At the PET-OMat, Reuss's bound at 300 K, on a structure that the potential relaxed and DFT didn't level, tetragonal Be$_4$B [P4/nmm] shows a B$_0$ of 125 GPa. As measured, Be4B (P4/nmm) has a bulk modulus of 123 GPa (298 K, adiabatic).

At the vdW-DF-cx level, C15 ZrCr$_2$ [Fd$\bar{3}$m] shows a B$_0$ of 192 GPa. Experimentally, it has a bulk modulus of 162 GPa (C15).

At the revTPSS level, delta-AlO(OH) [Pmn2$_1$] shows a B$_0$ of 166 GPa. Experiment gives it a bulk modulus of 152 GPa (powder, static compression).

At the vdW-DF-cx level, ferroselite (FeSe$_2$) shows a B$_0$ of 133 GPa. Measurements on it find a bulk modulus of 121.6 GPa (marcasite type (ferroselite), single crystal, 298 K, second-order Birch-Murnaghan fit to 46 GPa, X-ray diffraction under pressure).

At the PBEsol level, orthorhombic CaZn$_2$ [Imma] shows a B$_0$ of 52 GPa.

At the RPBE level, corundum-type Ti2O3 [R-3c] shows a B$_0$ of 196 GPa. Experimentally, Ti2O3 (R-3c) has a bulk modulus of 207.6 GPa (adiabatic).

According to vdW-DF-cx, Nb$_2$AlC MAX phase [P6$_3$/mmc] has a B$_0$ of 184 GPa. Experiment gives it a bulk modulus of 208 GPa (anvil cell compression).

According to BLYP, Mn5Si3-type Ti$_5$Si$_3$ has a B$_0$ of 124 GPa. As measured, Ti5Si3 (P63/mcm) has a bulk modulus of 140 GPa (single crystal, Hill average of elastic constants measured by resonance).